Calculated properties

NiCuZn2 [Fm-3m, cubic] was studied in r2SCAN meta-GGA, where its shear modulus equals 41 GPa and its Young's modulus equals 112 GPa.
Ti2SnN [P6_3/mmc, hexagonal] was studied in r2SCAN meta-GGA, where its density equals 6.54 g/cm³, its energy above competing phases equals 9 meV/atom, its cohesive energy equals 5.51 eV/atom and its states at Fermi level equals 0.72 per eV per atom.
Within r2SCAN meta-GGA, MnAs2O6 [P-31m, trigonal] is found to have a formation energy of -1.5 eV/atom.
HfSn2S6 [P-31m, trigonal] was studied in HSE06 hybrid DFT, where its formation energy equals -0.8 eV/atom.
La2HfTaO7F [P-1, triclinic] was studied in HSE06 hybrid DFT, where its electronic permittivity equals 3.82, its lowest optical vibration at Γ equals 73 cm⁻¹ and its highest vibration at Γ, with the longitudinal shift equals 798 cm⁻¹.
TlDyO2 [R-3m, rhombohedral] was studied in HSE06 hybrid DFT, where its formation energy equals -2.4 eV/atom.
Co9S4 [I4/m, tetragonal] was studied in r2SCAN meta-GGA, where its shear modulus equals 48 GPa and its Young's modulus equals 116 GPa.
Within r2SCAN+rVV10, ordered Zr1.5Ti1.5W2Se4.5S5.5 [P3, trigonal] is found to have a volume of 22 Å³/atom.
Ba3SnS5 [Pnma, orthorhombic] was studied in r2SCAN meta-GGA, where its calculated band gap equals 2.4 eV.
RbLi2Au4 [P4/mmm, tetragonal] was studied in r2SCAN meta-GGA, where its bulk modulus equals 50 GPa.
Within HSE06 hybrid DFT, MgPH [Pnma, orthorhombic] is found to have a volume of 19 Å³/atom.
AgAlS2 [Pna21] (no spin) was studied in r2SCAN+rVV10, where its volume equals 21 Å³/atom. As measured, AgAlS2 (P3m1) has a volume of 18.14 Å³/atom (diffraction).
ScP2O2N3 [P2_1/c, monoclinic] was studied in r2SCAN meta-GGA, where its calculated band gap equals 3.3 eV.
Within r2SCAN meta-GGA, Li2BeSiSe4 [I-4, tetragonal] is found to have a formation energy of -1.0 eV/atom.
BaCa5YBi2AlO6 [Cmcm, orthorhombic] was studied in r2SCAN meta-GGA, where its mean surface energy of the equilibrium shape equals 0.60 J/m², its share of the equilibrium shape on its main form of face equals 52 %, its flatness of the equilibrium shape equals 2.74, its elongation of the equilibrium shape equals 1.07, its sphericity of the equilibrium shape equals 0.78 and its formation energy of a 5 nm particle equals -2.545 eV per atom.
Within r2SCAN meta-GGA, the K2Mo2O7 (111) surface [C2/m, monoclinic] is found to have a surface energy of 0.2 J/m2.